CuZr2 (space group I4/mmm) | r²SCAN | average volume per atom 19 Å³/atom; vs lab value: volume 19.33 Å³/atom (diffraction)
Sn$_4$S$_5$Se$_3$ (space group Pm), Pm configuration, 54% heteroatomic pairs | r2SCAN+D3(BJ) | ΔE relative to the Pm ordered structure (50% unlike pairs) 0.647 meV atom⁻¹
rhombohedral Sb (space group R-3m) | CHGNet 0.3.0 (machine-learned potential) | lowest optical phonon frequency at Γ (imaginary shown as negative) 53.21 cm^-1
cubic LaAlO$_3$ (space group Pm-3m) | LDA (remark: doubtful: it includes the strain energy of another functional's geometry) | heat of formation -3.7 eV atom⁻¹; vs lab value: La2Al2O6 (R-3c): formation enthalpy -3588 kJ/mol (298 K)
RbNiRe2O8 (space group P-3) | PBE+U | total magnetic moment per atom 0.1 μB per atom
PtPdSi$_2$ (space group Pmc2$_1$) | r²SCAN | average volume per atom 15 Å³/atom
Mg$_2$Cd$_2$Zn$_3$O$_7$ (space group R3m) | BLYP+D3 | computed energy gap 0.2 eV
LaPdGa$_3$ (space group I-4m2) | LDA | mass density 8.098 g/cm³ | average nearest-neighbor distance 2.641 Å | length of lattice vector a 4.229 Å | unit-cell parameter c 10.42 Å | avg. NN distance at the Pd site (4 neighbors) 2.521 Å
NiO, atomically thin sheet, using the SnO cell parameters | RPBE (remark: doubtful) | average DOS within approximately ±0.4 eV of the Fermi level 0.963 states/eV per atom | spin polarisation near the Fermi level -65.07 % | maximum phonon frequency at Γ (simulation cell) 470.7 cm^-1 | highest spin magnetic moment among all atomic sites 1.086 μB
ScAlN$_2$ (space group P4/mmm) | r²SCAN | length of lattice vector a 3.045 Å | unit-cell parameter c 4.319 Å | mass density 4.146 g/cm³ | average nearest-neighbor distance 2.153 Å | minimum distance from Sc to its nearest neighbors 2.153 Å | first-shell Sc bond distance (max.) 2.159 Å
NaBrF (space group I4/mmm) | LDA | average volume per atom 18 Å³/atom
ZrTi$_3$Si$_4$ (space group Cmc2$_1$) | r²SCAN | average DOS within approximately ±0.4 eV of the Fermi level 0.354 states/eV per atom
wurtzite ZnSe | PBE | shear modulus (VRH average) 26.68 GPa | VRH Young's modulus 69.22 GPa | C11 94.58 GPa | C12 42.32 GPa | C13 31.28 GPa; vs lab value: ZnSe (F-43m): shear modulus 28.5 GPa (polycrystal), Young's modulus 67.2 GPa (polycrystal, 298 K, chemical vapour deposited)
Ga$_4$Br$_7$ (space group R-3m) | PET-OMAD-S (machine-learned potential) | heat of formation -0.7 eV atom⁻¹
beta-ZrSi (space group Cmcm), -1.5% biaxial strain in the (010) plane | PBE | first-shell Zr bond distance (max.) 2.919 Å | relative change in the (010) interplanar spacing 0.615 %
Al$_3$NPAs (space group Imm2) | HSE06 | computed lowest direct bandgap 1.232 eV
HfTiO$_4$ (space group Pc), biaxial ε$_∥$ = -0.5%, (010) plane | PBE | computed energy gap 3.2 eV; vs lab value: HfTiO4 (orthorhombic, Pbcn): optical gap 3.42 eV (film, annealed, indirect allowed transition, XPS Hf:Ti 0.38:0.62, optical absorption)
Mg$_2$Cd$_3$Co$_3$O$_8$ (space group Pm) | PBE+U (remark: not the ground state) | average DOS within approximately ±0.4 eV of the Fermi level 0.050 states/eV per atom | spin polarisation near the Fermi level -23.68 % | highest spin magnetic moment among all atomic sites 2.580 μB
Ni (space group Im-3m) | LDA | average DOS within approximately ±0.2 eV of the Fermi level 1.847 states/eV per atom | avg. Fermi velocity v$_F$ 2.630 10⁵ m/s | spin polarisation near the Fermi level -36.62 % | highest spin magnetic moment among all atomic sites 0.389 μB; vs lab value: Ni (Fm-3m): ordered moment 0.6 μB (for Ni, reduced to saturation at 0 K)
scheelite-type HfGeO$_4$, at 20 gigapascals | r²SCAN | relative change in volume ΔV/V$_0$ -6.865 %
Li$_2$CS$_3$ (space group C2/m) | HSE06@PBE | computed lowest direct bandgap 1.792 eV
Ga$_3$AlO$_6$ (space group Cm) | revPBE | computed lowest direct bandgap 2.974 eV; vs lab value: Al0.5Ga1.5O3 (alloy, monoclinic beta, C2/m): band gap 5.15 eV (film, XPS energy loss onset)
AgGaSSe (space group Pm), biaxial ε$_∥$ = -1.5%, (010) plane | PBE+D3(BJ) (remark: doubtful) | length of lattice vector a 3.785 Å | first-shell Ag bond distance (max.) 2.721 Å
CrWN$_2$ (space group P-6m2), biaxial ε$_∥$ = -1.5%, (0001) plane | r2SCAN+rVV10 | average DOS within approximately ±0.2 eV of the Fermi level 0.662 states/eV per atom | avg. Fermi velocity v$_F$ 2.316 10⁵ m/s | spin polarisation near the Fermi level 81.26 % | highest spin magnetic moment among all atomic sites 1.608 μB